DFT results

crystal	symmetry	system	method	remark	result	experimental value
In3Al2NAs4	Cm	Zn substituting for Al (site 2 of 2), 1 in 6	LDA	doubtful: it includes the strain energy of another functional's geometry	substitutional energy 0.94 eV	-
RuCoNiSi₆	Imm2	(100) surface, 5.7 Å film	PBE	-	mean nearest-neighbour distance 2.332 Å; separation of the film's two opposite outermost atomic planes 3.992 Å; min. internuclear distance 2.311 Å	-
VFeB2	Amm2	Pt substituting for Fe, 1 in 7	PBE	-	substitutional energy 1.31 eV	-
HfOTe	P3m1	(11-20) surface, 3.5 Å film	r2SCAN	-	valence band maximum below the vacuum level 6.18 eV	-
ZnGeAsP	I2₁2₁2₁	-	PBEsol	-	computed band gap 0.77 eV	-
VPBr	P3m1	2D form, 1 layer	PBE+D3(BJ)	-	formation energy -0.30 eV/atom	-
MnP-type PdSn	-	(100) surface, 12.3 Å film	rev-vdW-DF2	-	surface energy σ 1.27 J/m2	-
FeB-type LaSi	Pnma	Al substituting for Si, 1 in 16	PBE+D4	doubtful: it includes the strain energy of another functional's geometry	substitutional energy 0.71 eV	-
CsKAgSbCl₆	F-43m	-	PET-OMAD-S (machine-learned potential)	-	volume per atom 29.2 Å3/atom	-
WC-type NbN	P-6m2	(11-20) surface, 10.2 Å film	LDA	-	DOS near E_F (about ±0.2 eV) 0.468 states/eV per atom	-
MgBeZn₂S₄	R3m	neutral vacancy on the Zn sublattice (site 1 of 2), 32-atom cell, from the pure elements	PBEsol	-	E_f 4.11 eV	-
Zn₅Se₂Te₃	R3m	(11-20) surface, 4.3 Å film	PET-MAD-S 1.6 (machine-learned potential)	-	surface energy σ 0.29 J/m2	-
Nb₂C	-	(10-10)-cut slab, about 8 Å thick, with Mo for the outermost Nb	RPBE	-	DOS near E_F (about ±0.2 eV) 0.776 states/eV per atom	-
ReTe2	Pa-3	-	MACE-MPA-0 (machine-learned potential)	-	volume per atom 23.2 Å3/atom	-
GeSiO₄	P2₁/c	(001) surface, 9.4 Å film	RPBE	-	computed band gap 2.72 eV	-
B4 MgO	-	-	SevenNet-l3i5 (machine-learned potential)	-	volume per atom 12.2 Å3/atom	MgO (Fm-3m): volume = 9.35 Å³/atom (300 K, diffraction)
LiZrSiP	P4/nmm	Cd incorporated on the Li sublattice, 1 in 8	PET-MAD-S 1.6 (machine-learned potential)	-	substitutional energy 1.46 eV	-
MgPbO₃	R3c	Cu incorporated on the Mg sublattice, 1 in 8	r2SCAN	-	total spin moment per cell 1.074 μ_B; largest single-site spin moment (m_max) 0.767 μ_B	-
CoP₂	P2₁/c	(100) surface, 10.1 Å film	PBE	doubtful: the gap is so narrow that the bands may be crossed or inverted	computed band gap 0.08 eV	bulk CoP2 (P21/c): band gap = 0.34 eV (powder, temperature dependence of resistivity)
D03-type AlV₃	-	-	MS2	-	DOS near E_F (about ±0.4 eV) 1.025 states/eV per atom	-
α-MoTe₂	-	neutral vacancy on the Mo sublattice, 24-atom cell	rev-vdW-DF2	-	mean outward relaxation of the nearest neighbours around the defect -0.070 Å; greatest distance moved by any host atom 0.083 Å	-
Al₂PSb	R3m	(11-20) surface, 6.2 Å film	WC	doubtful: it includes the strain energy of another functional's geometry	surface energy σ 0.71 J/m2	-
Sb₂SeTe₂	R-3m	2D form, 1 layer	LDA	-	formation energy -0.08 eV/atom	-
A7 Sb	-	(0001) surface, 14.7 Å film	WC	doubtful: it includes the strain energy of another functional's geometry	surface energy σ 0.28 J/m2	-
SiGe	Pmma	-	r2SCAN	-	unit cell dimension a 3.922 Å; length of lattice vector b 3.926 Å; c lattice constant 5.548 Å; density ρ 3.915 g cm⁻³; mean nearest-neighbour distance 2.386 Å; average distance from Si to its 4 nearest neighbors 2.386 Å	-
GeBi₂Se₂Te₂	R3m	2D form, 1 layer	rev-vdW-DF2	-	cleavage energy 0.36 J/m2	-
ZrTi₃Mo₄Si₈	C2	neutral Zr antisite on the Ti site (site 1 of 2), 32-atom cell, from the pure elements	r2SCAN	-	E_f 0.09 eV	-
Mo₂AsP	Pmc2₁	(010) surface, 12.8 Å film	LDA	-	DOS near E_F (about ±0.2 eV) 0.607 states/eV per atom	-
Ga4AlAs5	Cm	-	PBE	-	formation energy -0.37 eV/atom	-
antiferrodistortive SrTiO₃	-	(100) surface, 8.2 Å film	SevenNet-l3i5 (machine-learned potential)	-	surface energy σ 0.98 J/m2	-
NbWGe₂Si₂	C2/m	(100) surface, 16.3 Å film	PET-MAD-S 1.6 (machine-learned potential)	-	surface energy σ 1.58 J/m2	-
RuCoIr₂Si₈	Cmmm	-	PBEsol	doubtful: the cell and its end members may not have kept one structure	RuCo₃Si₈–RuIr₃Si₈ mixing energy (Cmmm endmembers as reference) 8.404 meV per atom	-